When copper(II) hexafluorotitanate in P$\bar{1}$ (on the lattice of CuSnF6) is calculated with PBEsol, the mean NN distance is 1.877 Å and the mean distance d$_{avg}$ of the 6 nearest atoms from the Ti site is 1.877 Å. We ran PBEsol on Co$_3$Ni$_3$PdZn in P4mm (-1.5% biaxial strain in the (110) plane, other dimensions held) and found that its magnetic moment is 0.86 μB per atom. We ran PET-OMat-S (machine-learned potential) on CoPt$_2$Ni in P3m1 (-1.5% biaxial strain in the (0001) plane) and found that its ΔE vs. the undeformed cell is 8.136 meV per atom and its mean in-plane normal stress in the tension-positive convention is -6.652 GPa. When rock-salt potassium fluoride is calculated with SevenNet-0 (machine-learned potential), the compression modulus is 25 GPa. In experiments on it, the bulk modulus is 31.13 GPa (rock salt, 298 K, adiabatic, from single-crystal constants, ultrasonic pulse). We ran PET-OMat-S (machine-learned potential) on Pb$_4$CdSe$_5$ in I4/mmm (remark: without LO-TO splitting) and found that its ω$_{max}$(Γ) is 162 cm-1. We ran PET-OMat-S (machine-learned potential) on MgGePb2N4 in Aem2 and found that its Hill shear modulus is 24.19 GPa, its E$_{VRH}$ is 66.71 GPa, its maximum zone-centre vibrational frequency of the computational cell is 625.8 cm-1, its energy relative to the ordered I$\bar{4}$ structure is 12.50 meV per atom, its polycrystalline Poisson's ratio ν (Hill average) is 0.379 and its isotropic aggregate V$_P$ is 4.074 km/s. We ran PBE on 2H-silicon carbide in P6$_3$mc (started as wurtzite) (remark: without LO-TO splitting) and found that its ω$_{max}$(Γ) is 815 cm-1. In the lab, SiC (3-layer polytype, F-43m) shows a highest zone-centre phonon of 795 cm⁻¹ (Raman). We ran r²SCAN on CsLuZr$_2$O$_6$ in Amm2 (at 1.5 GPa) and found that its unit-cell edge length a is 8.264 Å, its b-axis length is 5.829 Å, its unit-cell parameter c is 6.013 Å, its density is 6.723 g cm⁻³, its mean NN distance is 2.147 Å and its mean distance d$_{avg}$ of the 4 nearest atoms from the Zr site is 2.059 Å. When CdHgTe2 in P3m1 is calculated with PET-MAD-S 1.6 (machine-learned potential), the cell volume per atom is 35.4 Å³/atom. When YSc2InN4 in I4/mmm (+4.5% shear strain between [110] and [001]) is calculated with r²SCAN, the lowest optical-branch frequency at the BZ center (negative for an imaginary mode) is 133.6 cm-1. We ran PET-OMAD-S (machine-learned potential) on Li2ClF in P4/mmm (+1.5% uniaxial strain along [100]) and found that its ΔE vs. the undeformed cell is 0.649 meV per atom and its uniaxial stress (tension positive) is 1.100 GPa. We ran optB88-vdW on titanium orthosilicate in C2 (+2% biaxial strain in the (010) plane) (remark: doubtful) and found that its effective mass of electrons is 2.07 m₀. We ran PET-MAD-S 1.6 (machine-learned potential) on SnGeSi$_4$N$_8$ in Pm (+3% biaxial strain in the (001) plane) and found that its ΔE vs. the undeformed cell is 22.87 meV per atom and its mean in-plane normal stress in the tension-positive convention is 10.48 GPa. When InGaS$_3$ in R32 is calculated with GLLB-SC, the theoretical minimum vertical band gap is 1.623 eV. Measurements on InGaS3 (P61) find a band gap of 2.73 eV (imaging spectroscopic ellipsometry). We ran PBEsol on TaMo2N3 in P-6m2 (remark: without LO-TO splitting) and found that its ω$_{max}$(Γ) is 621 cm-1. When Ba$_3$Pb$_2$O$_7$ in Fmmm (on the lattice of Ba3Ti2O7) is calculated with PBEsol, the effective mass of electrons is 0.34 m₀. We ran GFN1-xTB (tight binding) on WNb$_3$S$_7$Se in P3m1 (at 6 GPa) and found that its cell volume per atom is 15.3 Å³/atom. We ran rVV10 on RhCo in P$\bar{6}$m2 (+1.5% biaxial strain in the (11-20) plane) and found that its cell volume per atom is 13.4 Å³/atom. When HfMoO$_5$ in Pmn2$_1$ (+2.4% uniaxial strain along [010]) is calculated with SevenNet-l3i5+D3(BJ) (machine-learned potential), the ΔE vs. the undeformed cell is 5.966 meV per atom and the uniaxial stress (tension positive) is 5.364 GPa. When Zr$_3$Ge$_3$N$_8$ in C2 (-0.5% biaxial strain in the (100) plane) is calculated with LDA, the direction-averaged hole mass m$_h$ (harmonic mean) is 1.011 m₀. We ran r²SCAN on Mg2CdZnSe4 in P4mm (remark: doubtful) and found that its effective mass of electrons is 0.27 m₀. We ran r2SCAN+D3(BJ)-ATM on CdTe5 in Pmna (+0.5% uniaxial strain along [010]) and found that its density of states N(E) averaged over approximately E$_F$ ± 0.4 eV is 0.481 states/eV per atom. When TaMoSSe$_3$ in P3m1 is calculated with LDA (remark: doubtful: it includes the strain energy of another functional's geometry), the formation energy is -0.88 eV atom⁻¹. We ran HSE06@PBE on SnS in Pnma (+3% biaxial strain in the (100) plane) and found that its theoretical minimum vertical band gap is 1.353 eV. As measured, unstrained SnS (orthorhombic, Pnma) has a smallest direct gap of 1.3 eV (bulk). We ran MACE-MPA-0 (machine-learned potential) on Ba$_2$ZrTiO$_6$ in P4/mmm (remark: without LO-TO splitting) and found that its ω$_{max}$(Γ) is 709 cm-1. We ran r²SCAN on Sr$_2$MnPt$_2$O$_7$ in P$\bar{4}$2$_1$m and found that its magnetic moment is 0.25 μB per atom. We ran r²SCAN on Ru$_3$Pt in Imm2 (+2.25% biaxial strain in the (001) plane, other dimensions held) and found that its density of states N(E) averaged over approximately E$_F$ ± 0.2 eV is 1.143 states/eV per atom, its ⟨v$_F$⟩ is 3.761 10⁵ m/s, its ΔE vs. the undeformed cell is 31.35 meV per atom and its mean in-plane normal stress in the tension-positive convention is 15.15 GPa. We ran MACE-MPA-0 (machine-learned potential) on CaTiO2S in P3m1 and found that its formation energy is -2.58 eV atom⁻¹. We ran GFN1-xTB (tight binding) on Co$_3$PtSi$_4$ in R3 and found that its compression modulus is 146 GPa. When magnesium silicon phosphide in P3m1 (on the lattice of MgSiAs2) is calculated with PET-OMat-S (machine-learned potential), the lowest optical-branch frequency at the BZ center (negative for an imaginary mode) is 115.8 cm-1. We ran LDA on Ba$_4$HfZr$_3$O$_{12}$ in Im$\bar{3}$m (-2% biaxial strain in the (001) plane) and found that its theoretical minimum vertical band gap is 3.224 eV. When RbLaF4 in R-3m (+0.8% biaxial strain in the (0001) plane) is calculated with LDA (remark: doubtful), the effective mass of electrons is 0.53 m₀.